Computed values

In the lab, Sb2OS2 (C2/m) shows a density of 4.68 g/cm³ (kermesite).
Q: What does HSE06+D3 give for Sb2OS2 (space group C2/m)?
A: The length of lattice vector a is 10.99 Å, the lattice constant b is 4.021 Å, the c is 10.14 Å, the ρ is 4.915 g/cm3, the average nearest-neighbour interatomic distance is 2.275 Å and the β angle of the conventional unit cell is 102.7 °.

In the lab, SeO2 (selenolite, tetragonal, P42/mbc) at ambient pressure shows a density of 4.161 g/cm³ (299 K, X-ray diffraction).
Q: What does HSE06+D3 give for SeO2 (space group Pmc2_1) (4 GPa)?
A: The length of lattice vector a is 4.980 Å, the lattice constant b is 4.398 Å, the c is 7.068 Å, the ρ is 4.761 g/cm3, the average nearest-neighbour interatomic distance is 1.677 Å and the d_min(O–first shell) is 1.623 Å.

Task: estimate the PBE+U result for V3WP4O20 (space group P2).
Answer: length of lattice vector a 6.219 Å, lattice constant b 4.507 Å, c 12.45 Å and β angle of the conventional unit cell 90.00 °

Q: What does r2SCAN meta-GGA give for TaNb2Mo8 (space group C2/m)?
A: The length of lattice vector a is 13.16 Å, the lattice constant b is 4.501 Å, the c is 6.960 Å, the ρ is 10.57 g/cm3, the average nearest-neighbour interatomic distance is 2.724 Å and the β angle of the conventional unit cell is 120.2 °.

Task: estimate the PBE+U result for Na4Mn3ZnF12 (space group Im-3m).
Answer: length of lattice vector a 8.329 Å

Q: What does r2SCAN meta-GGA give for a two-dimensional crystal of CdCl2?
A: The length of lattice vector a is 3.857 Å, the average nearest-neighbour interatomic distance is 2.652 Å and the vertical height h between the lowest and highest atoms is 2.880 Å.

Q: What does DFT (PBEsol) give for Co4NiCu (space group P-6)?
A: The length of lattice vector a is 4.260 Å, the c is 4.018 Å, the ρ is 9.415 g/cm3 and the average nearest-neighbour interatomic distance is 2.456 Å.

Task: estimate the r2SCAN meta-GGA result for NaAu3ZrSe2S2 (space group Cmm2) (remark: doubtful: two programs disagree under PBEsol).
Answer: length of lattice vector a 8.481 Å

Q: What does r2SCAN meta-GGA give for HfZrCdC (space group Amm2)?
A: The length of lattice vector a is 4.640 Å, the lattice constant b is 3.292 Å, the c is 18.22 Å, the ρ is 9.406 g/cm3, the average nearest-neighbour interatomic distance is 2.396 Å and the d_min(Zr–first shell) is 2.244 Å.

When C20H20F6O4PS12 (P-1) is measured, a = 5.781, b = 9.22, c = 15.784 Å (single crystal, 293 K, single-crystal X-ray diffraction, on the paper's own axes).
Q: What does r2SCAN+D3(BJ) give for C20H20F6O4PS12 (space group P-1)?
A: The length of lattice vector a is 5.676 Å, the lattice constant b is 8.897 Å, the c is 15.89 Å, the ρ is 1.925 g/cm3, the average nearest-neighbour interatomic distance is 1.326 Å and the d_min(H–first shell) is 1.085 Å.

Q: What does HSE06+D3 give for C5H4N2O3Se2 (space group P-1) (3 GPa)?
A: The length of lattice vector a is 5.768 Å, the lattice constant b is 7.260 Å, the c is 8.761 Å, the ρ is 2.956 g/cm3, the average nearest-neighbour interatomic distance is 1.247 Å and the d_min(C–first shell) is 1.215 Å.

As measured, CF4 (C2/c) has a = 8.435, b = 4.32, c = 8.48 Å (diffraction, on the paper's own axes).
Task: estimate the HSE06+D3 result for alpha-CF4.
Answer: length of lattice vector a 8.477 Å, lattice constant b 4.295 Å, c 8.365 Å, ρ 2.205 g/cm3, average nearest-neighbour interatomic distance 1.325 Å and β angle of the conventional unit cell 119.5 °

As measured, Al (Fm-3m) has a density of 2.69 g/cm³ (298 K, pure).
Task: estimate the r2SCAN meta-GGA result for Al (space group Im-3m).
Answer: length of lattice vector a 3.184 Å, ρ 2.775 g/cm3, average nearest-neighbour interatomic distance 2.758 Å, d_min(Al–first shell) 2.758 Å and longest center-to-vertex distance in the Al coordination polyhedron 2.758 Å

Task: estimate the r2SCAN meta-GGA result for Zr4TiTaN6 (space group Amm2) (-1% biaxial strain in the (100) plane).
Answer: length of lattice vector a 5.472 Å, lattice constant b 3.079 Å, c 16.00 Å, ρ 8.351 g/cm3, average nearest-neighbour interatomic distance 2.212 Å and d_min(Ti–first shell) 2.191 Å

Task: estimate the r2SCAN meta-GGA result for Hf5ZrZn2O2 (space group Amm2) (4 GPa).
Answer: length of lattice vector a 8.696 Å, lattice constant b 3.340 Å, c 10.95 Å, ρ 11.97 g/cm3, average nearest-neighbour interatomic distance 2.343 Å and d_min(Zr–first shell) 2.270 Å

Q: What does DFT (PBEsol) give for V6Ga2C (space group I4/mmm)?
A: The length of lattice vector a is 5.738 Å, the c is 6.895 Å, the ρ is 6.687 g/cm3 and the average nearest-neighbour interatomic distance is 2.147 Å.